Simulation summary

FeZn2F6 (space group P42/mnm); PBE+U; volume: 12.4 A^3/atom
zinc blende MgTe; PBEsol; volume: 33.4 A^3/atom; vs measured: MgTe (P63mc): volume = 32.42 Å³/atom (diffraction)
MoIr (space group Pm-3m); RPBE; volume: 15.7 A^3/atom; vs measured: MoIr (Pmma): volume = 14.64 Å³/atom (diffraction)
ordered Sn0.25Si0.75 (space group P3m1); PET-OMAD-S (machine-learned potential); volume: 23.2 A^3/atom